Computed values

[PBE+D3(BJ)] CsCl-type RbBr (Pm-3m, #221), lattice fixed to that of CsBr: static relative permittivity = 14; vs lab value: unstrained RbBr (rock salt, Fm-3m): static permittivity 5
[r2SCAN] GaSc5N6 (Amm2), -0.5% biaxial strain in the (001) plane: electron effective mass m* = 0.52 m_e
[rev-vdW-DF2] GeSi₃C₆ (R3m, #160), under 8 GPa: mean atomic volume = 10 Å³ per atom
[PBE] Ta₂Zr₄CN₅ (P3m1, #156), lattice fixed to that of Ta₂Mo₄CN₅: DOS within ~0.4 eV of EF = 0.440 states/eV per atom
[PBEsol] P₂TeSe (R-3m, #166): formation energy per atom = 0.2 eV atom⁻¹
[r2SCAN+D3(BJ)] BiSb₃STe₂Se₃ (Cm, #8) (remark: doubtful: it includes the strain energy of another functional's geometry): formation energy per atom = -0.2 eV atom⁻¹
[PBEsol] Sc₃Al₂N₅ (Immm, #71), [100], [001] shear strain component = +1.5%: hole effective mass mh* harmonically averaged over directions = 0.409 m_e, strain energy = 0.811 meV per atom, shearing stress = 1.720 GPa
[PBEsol] Si2CrMo2N5 (R3m) (remark: not the ground state): mass density = 7.038 g cm⁻³, average nearest-neighbor distance ⟨dNN⟩ = 1.966 Å, cell parameter a = 2.769 Å, lattice constant c = 39.46 Å, average nearest-neighbor distance at the 6-coordinate Cr site = 2.111 Å
[PBE] VTiNbO₆ (Cm, #8), -1.5% (001) biaxial strain: net magnetic moment μ = 0.2 Bohr magnetons per atom
[PBEsol] Al₂NP (Ima2, #46): mass density = 2.755 g cm⁻³, average nearest-neighbor distance ⟨dNN⟩ = 2.032 Å, cell parameter a = 6.878 Å, lattice parameter b = 7.000 Å, lattice constant c = 9.911 Å
[r2SCAN] InGaAl₂P₄ (Pm, #6), ε = +1.5% along [010], all other strain components zero: average nearest-neighbor distance ⟨dNN⟩ = 2.391 Å, minimum first-shell distance around P = 2.359 Å, longest P–X distance (X = first-shell neighbor) = 2.561 Å
[PBEsol] In₂GaAlSb₄ (R3m, #160): lowest zone-center optical phonon frequency (negative if imaginary) = 27.72 cm^-1
[GFN1-xTB (tight binding)] InP, +1% (001) biaxial strain: mean atomic volume = 27 Å³ per atom; vs lab value: unstrained InP (F-43m): volume 25.03 Å³/atom (diffraction)
[PBEsol] Hf₄ZrC₅ (R-3m, #166), -1.5% (0001) biaxial strain: mean atomic volume = 12 Å³ per atom
[PBE] Pd, -1% (110) biaxial strain: mean atomic volume = 15 Å³ per atom; vs lab value: unstrained Pd (Fm-3m): volume 14.71 Å³/atom (diffraction)
[PBEsol] Mg₄MnO₅ (I4/mmm, #139), +1% (001) biaxial strain: cell parameter a = 3.025 Å, lattice constant c = 21.24 Å, mass density = 3.969 g cm⁻³, average nearest-neighbor distance ⟨dNN⟩ = 2.097 Å, minimum first-shell distance around Mn = 2.139 Å, longest Mn–X distance (X = first-shell neighbor) = 2.192 Å
[MACE-MPA-0 (machine-learned potential)] Ti₃Zn (Pm-3m, #221): mean atomic volume = 16 Å³ per atom
[PBEsol] In₂Ga₂Se₃Te, two-dimensional crystal, biaxial in-plane strain ε = +0.75%: strain energy = 0.428 meV per atom
[PBEsol] YRh3C (Pm-3m), -1.5% uniaxial strain along [111]: mean atomic volume = 14 Å³ per atom
[PBE] CdTe, -1% (111) biaxial strain (remark: without LO-TO splitting): highest Γ-point phonon frequency = 134 cm^-1; vs lab value: unstrained CdTe (F-43m): highest zone-centre phonon 141 cm⁻¹ (Raman scattering)
[PBEsol] wurtzite MgO, [1-100], [11-20] shear strain component = +2.25%: static relative permittivity = 6; vs lab value: unstrained MgO (Fm-3m): static permittivity 9.8 (at 10 GHz)
[PBEsol] SiSn (Pmma, #51): mean atomic volume = 27 Å³ per atom
[PBEsol] Sn₄S₅Se₃ (Cm, #8), -1.5% equibiaxial strain in (001), other strain components zero: strain energy = 3.662 meV per atom, direction-averaged in-plane stress σip (positive for tension) = -1.595 GPa
[r2SCAN] YAH (YAlO₃), ε = -2.4% along [1-100], all other strain components zero: average nearest-neighbor distance ⟨dNN⟩ = 1.913 Å, minimum first-shell distance around Y = 2.224 Å, longest Y–X distance (X = first-shell neighbor) = 2.235 Å
[LDA] rock-salt GaN (Fm-3m), -4.5% biaxial strain in the (001) plane (remark: without LO-TO splitting): highest Γ-point phonon frequency = 448 cm^-1; vs lab value: unstrained GaN (F-43m): highest zone-centre phonon 552 cm⁻¹
[r2SCAN] BaSrHfZrO₆ (F-43m, #216), +2% equibiaxial strain in (001), other strain components zero: calculated Eg (direct) = 3.818 eV
[PBE0@PBE] BiSbSe₃, two-dimensional crystal: calculated Eg (direct) = 2.025 eV
[LDA (VWN)] BaHI (P4/nmm), +2.25% shear strain between [100] and [001]: calculated Eg (direct) = 2.237 eV
[r2SCAN] moganite (SiO₂) (C2/c, #15), [001] axis strained uniaxially by +1% (remark: doubtful): hole effective mass mh* harmonically averaged over directions = 3.066 m_e
[LDA] Ge₄S₂SeTe (Pm, #6), +3% (001) biaxial strain: strain energy = 9.743 meV per atom, direction-averaged in-plane stress σip (positive for tension) = 2.341 GPa
[PBE+U] BaCaTi₂O₆ (P4/mmm, #123): calculated Eg (direct) = 2.326 eV
[MACE-MPA-0 (machine-learned potential)] BaCaZr2O6 (I-42m): formation energy per atom = -3.4 eV atom⁻¹